DFT results

DFT (r2SCAN) run on TiSiC2 [R3m], +1.5% equibiaxial strain in (0001), other strain components zero finished: calculated lowest direct band-gap energy E_dir = 1.686 eV
GW (G₀W₀@PBE) run on ordered Si0.5Ge0.5 [P-6m2] finished: calculated lowest direct band-gap energy E_dir = 1.105 eV
HSE06@PBE run on dolomite CaMgC2O6, -3% equibiaxial strain in (0001) finished: calculated lowest direct band-gap energy E_dir = 7.646 eV
PBEsol0 run on ordered Ge0.25Si0.75 [P3m1] finished: calculated lowest direct band-gap energy E_dir = 1.987 eV
HSE06@PBE run on MgGeN2 (magnesium germanium nitride) [P3m1], +0.75% equibiaxial strain in (0001) finished: calculated lowest direct band-gap energy E_dir = 1.358 eV; vs lab value: MgGeN2 (Pna21): band gap = 4.28 eV (film, optical transmittance)
HSE06@PBE run on wurtzite zinc sulfide, -0.5% uniaxial strain parallel to [0001] finished: calculated lowest direct band-gap energy E_dir = 3.523 eV; vs lab value: unstrained ZnS (2H, P63mc): band gap = 3.91 eV (2 K, gap at Gamma)
AM05 run on ZrGeC2 [P3m1] finished: calculated lowest direct band-gap energy E_dir = 1.179 eV
hybrid DFT (HSE06) run on cubic rubidium hexafluorogermanate, keeping the Rb2PdF6 lattice finished: calculated lowest direct band-gap energy E_dir = 8.691 eV
HSE06@PBE run on alpha-B [R-3m] finished: calculated lowest direct band-gap energy E_dir = 2.289 eV; vs lab value: B (amorphous): smallest direct gap = 1.38 eV (film, from spectral dependence of imaginary permittivity, optical constants)
HSE06@PBE run on ZnO (zinc oxide) [F-43m], +2.4% equibiaxial strain in (001), other strain components zero finished: calculated lowest direct band-gap energy E_dir = 2.290 eV; vs lab value: unstrained ZnO (zinc blende, F-43m): band gap = 3.27 eV
HSE06@PBE run on wurtzite CdTe [P63mc], at 4.5 GPa finished: calculated lowest direct band-gap energy E_dir = 1.692 eV; vs lab value: CdTe (wurtzite, P63mc): band gap = 1.53 eV (nanostructure, micro-photoluminescence)
DFT-PBE run on GeSiC2 [P-4m2], +1% uniaxial strain along [001] finished: calculated lowest direct band-gap energy E_dir = 1.869 eV